{"compound": "cubic HfO3Pb", "space_group": "Pm-3m, cubic", "method": "PBE", "polycrystalline shear modulus in the Voigt-Reuss-Hill approximation [GPa]": 89.66, "Young's modulus (Voigt–Reuss–Hill average) [GPa]": 227.7, "c11 [GPa]": 310.6, "c12 [GPa]": 92.02, "c44 [GPa]": 78.53}
{"compound": "ordered WS0.5Se0.5Te", "space_group": "P3m1, trigonal", "method": "rev-vdW-DF2", "wavenumber of the lowest-lying optical phonon at the Brillouin zone centre (negative if imaginary) [cm-1]": 23.20}
{"compound": "ordered Hf0.5Zr0.5O2", "space_group": "P-4m2, tetragonal", "system": "at 6 GPa", "method": "rev-vdW-DF2", "computed band gap [eV]": 4.29}
{"compound": "NaTl-type AlLi", "system": "+2% biaxial strain in the (111) plane, other dimensions held", "method": "PBE", "mean density of states in a window of roughly ±0.2 eV centred on EF [states/eV per atom]": 0.184, "mean carrier speed at the Fermi energy [10⁵ m/s]": 5.665, "E_strained − E_unstrained [meV per atom]": 4.986, "direction-averaged in-plane stress σip (positive for tension) [GPa]": 2.406}
{"compound": "AlIn2O6Sc", "space_group": "R3, rhombohedral", "system": "+2% uniaxial strain along [1-100]", "method": "PBEsol", "remark": "doubtful: the differences between the cells may be largely numerical noise or rounding", "hole effective mass (harmonic mean over directions) [m₀]": 2.762}
{"compound": "CHf2N", "space_group": "P4/mmm, tetragonal", "system": "on the lattice of Ti2CN", "method": "PBE", "mean density of states in a window of roughly ±0.2 eV centred on EF [states/eV per atom]": 0.195, "mean carrier speed at the Fermi energy [10⁵ m/s]": 9.534, "polycrystalline shear modulus in the Voigt-Reuss-Hill approximation [GPa]": 299.6, "Young's modulus (Voigt–Reuss–Hill average) [GPa]": 760.3, "c11 [GPa]": 929.9, "c12 [GPa]": 508.0}
{"compound": "ordered W0.25Mo0.75", "space_group": "P2/m, monoclinic", "system": "+4.5% uniaxial strain along [100]", "method": "SCAN", "mean density of states in a window of roughly ±0.2 eV centred on EF [states/eV per atom]": 0.520, "mean carrier speed at the Fermi energy [10⁵ m/s]": 7.476}
{"compound": "Li2O3V", "space_group": "Cc, monoclinic", "method": "PBE", "atomic volume [A^3/atom]": 8.5}
{"compound": "Ge4NiPd3", "space_group": "Pm, monoclinic", "system": "+2.4% biaxial strain in the (001) plane, other dimensions held", "method": "PBEsol", "computed band gap [eV]": 0.00}
{"compound": "epsilon-FeSi", "space_group": "P213, cubic", "system": "at 16 GPa", "method": "PBEsol", "remark": "without LO-TO splitting", "highest phonon wavenumber at q = 0 (without LO–TO splitting) [cm-1]": 524, "measured": "FeSi (cubic B20, P213) at ambient pressure: highest zone-centre phonon 436 cm⁻¹ (Raman scattering)"}
{"compound": "Cs2AgTiF6", "space_group": "Fm-3m", "method": "PBEsol", "formation energy from the elements [eV atom⁻¹]": -2.68}
{"compound": "Al4Co3Rh", "space_group": "Im-3m, cubic", "method": "LDA", "mean density of states in a window of roughly ±0.2 eV centred on EF [states/eV per atom]": 0.415}